Calculated properties

At the DFT (PBEsol) level, the (10-17) surface of Zr3Ta2N4 [P63/mmc] shows a work function φ of 3.48 eV. At the DFT (PBEsol) level, CaNbO3 [Pnma] shows a ΔHf of -2.90 eV/atom. According to r2SCAN meta-GGA, LaCo14B2 [I4/mmm] has a crystallographic density Dx of 8.38 g cm⁻³, a decomposition energy (negative if stable) of 70 meV/atom, an atomization energy per atom of 4.91 eV/atom and a density of states at the Fermi level of 0.63 per eV per atom. At the r2SCAN+rVV10 level, AlBSF4 [Fmmm] shows a crystallographic density Dx of 3.04 g cm⁻³, a decomposition energy (negative if stable) of 146 meV/atom and an atomization energy per atom of 5.16 eV/atom. According to r2SCAN meta-GGA, the (112) surface of α-TeO2 [P41212] has a specific surface energy of 0.53 J/m^2. At the r2SCAN meta-GGA level, the As2Se3(100) surface [C2/m] shows a specific surface energy of 0.06 J/m^2. According to r2SCAN meta-GGA, K5Ba4Ru2Nb8O30 [P4/m] has a crystallographic density Dx of 5.58 g cm⁻³, an atomization energy per atom of 6.03 eV/atom and a density of states at the Fermi level of 0.109 per eV per atom. At the r2SCAN+rVV10 level, BiCu3SnS4 [P3m1] shows an atomic volume of 19.5 A^3/atom. At the r2SCAN meta-GGA level, CaZnHf2N4 [Pm] shows an atomic volume of 12.4 A^3/atom. At the r2SCAN meta-GGA level, In2B3 [Fm-3] shows a crystallographic density Dx of 4.74 g cm⁻³, a decomposition energy (negative if stable) of 408 meV/atom, an atomization energy per atom of 4.27 eV/atom and a density of states at the Fermi level of 0.14 per eV per atom. Experimentally, ZrO (Fm-3m) has a volume of 12.33 Å³/atom (diffraction). At the r2SCAN+rVV10 level, cubic ZrO shows an atomic volume of 11.9 A^3/atom. According to G0W0 from HSE06 with spin-orbit coupling, Pb4OSe3 [Pm-3m] (start: HSE06) has a classification margin from one-shot GW of 0.48 eV, a signed inversion gap at the G0W0 level (negative when bands are inverted) of -1.10 eV and a lasting inversion energy E_inv at the G_0W_0 level of -0.48 eV. According to r2SCAN meta-GGA, InI [Cmcm] has a calculated min. direct gap of 1.61 eV. According to r2SCAN meta-GGA, T2-MgAl2C2 [P-3m1] has a ΔHf of -0.19 eV/atom. According to r2SCAN+U, Ni2Ga2O5 [P21/m] has an atomic volume of 9.9 A^3/atom. At the r2SCAN meta-GGA level, MgFeAg2 [Pmma] shows a ΔHf of -0.05 eV/atom.